Task: estimate the PBEsol result for rhombohedral VCrO2 in R-3m, no. 166 (FM configuration).
Answer: volume 10.1 A^3/atom

Q: What does rev-vdW-DF2 give for NbW3S3Se5 in P3m1 (+2% biaxial strain in the (0001) plane)?
A: The volume is 20.5 A^3/atom.

Q: What does r2SCAN give for triclinic Ti2VTe4 in P-1, no. 2 (+1.6% biaxial strain parallel to (001)) (remark: doubtful)?
A: The volume is 25.6 A^3/atom.

Task: estimate the LDA result for cubic BaB6 in Pm-3m, no. 221.
Answer: volume 10.7 A^3/atom
In the lab, BaB6 (Pm-3m) shows a volume of 11.11 Å³/atom (diffraction).

Q: What does PBEsol give for orthorhombic Cu3AgTiTe4 in I222, no. 23 (-2.4% biaxial strain parallel to (001))?
A: The volume is 23.5 A^3/atom.

Task: estimate the PET-OMat-S (machine-learned potential) result for orthorhombic BaCaPb in Pnma, no. 62 (under 2 GPa pressure).
Answer: volume 36.9 A^3/atom

Q: What does r2SCAN give for tetragonal Li4SnS4 in I-42m, no. 121?
A: The volume is 21.9 A^3/atom.

Q: What does MS-B86bl give for monoclinic Sr2SiS4 in P21/m, no. 11?
A: The volume is 25.8 A^3/atom.

Task: estimate the r2SCAN result for BaCaMg4P4 in Cmmm.
Answer: volume 22.8 A^3/atom

Task: estimate the SevenNet-l3i5 (machine-learned potential) result for trigonal NiCu5Al4 in P3m1, no. 156.
Answer: volume 13.3 A^3/atom

Q: What does r2SCAN give for RhPdO2 delafossite (ε_[0001] = -1.6%, uniaxial)?
A: The volume is 12.1 A^3/atom.

Q: What does r2SCAN give for rhombohedral Sr3BiO6 in R-3, no. 148?
A: The volume is 16.5 A^3/atom.

Q: What does r2SCAN give for orthorhombic Sc2O3 in Pbca, no. 61 (+3.6% biaxial strain parallel to (100))?
A: The volume is 12.0 A^3/atom.
In the lab, unstrained Sc2O3 (Ia-3) shows a volume of 11.80 Å³/atom (diffraction).

Q: What does PBEsol give for tetragonal Mg3Ag2P2Se in P4/mmm, no. 123?
A: The volume is 18.2 A^3/atom.

Q: What does BEEF-vdW give for Ag2Te2Se in C2/m?
A: The volume is 27.9 A^3/atom.

Task: estimate the PBEsol result for orthorhombic TiNiPt2AlGa in Pmm2, no. 25 (Pmm2 site ordering, fraction of unlike pairs = 0%).
Answer: volume 14.0 A^3/atom

Task: estimate the PBEsol result for monoclinic In3Al3As4P2 in Cm, no. 8 (under 1 GPa pressure).
Answer: volume 24.1 A^3/atom

Q: What does BLYP give for trigonal Al2B2P3As in P3m1, no. 156?
A: The volume is 17.4 A^3/atom.

Q: What does LDA give for trigonal MgZn5S5Se in P3m1, no. 156?
A: The volume is 20.0 A^3/atom.

Task: estimate the MACE-MPA-0 (machine-learned potential) result for rhombohedral SrSnF6 in R-3m, no. 166.
Answer: volume 14.7 A^3/atom

Q: What does r2SCAN give for orthorhombic Zr2Ti4GeAs2 in Amm2, no. 38?
A: The volume is 17.7 A^3/atom.

Q: What does r2SCAN give for Cu10AlCo in P-62m?
A: The volume is 11.7 A^3/atom.

Q: What does r2SCAN+D3(BJ) give for Ga2Sb2Se3Te3 in P2/m?
A: The volume is 27.2 A^3/atom.

Q: What does WC give for TlSe-type In0.5Ga0.5Se in I4/mcm, no. 140 (I4/mcm before relaxation)?
A: The volume is 25.3 A^3/atom.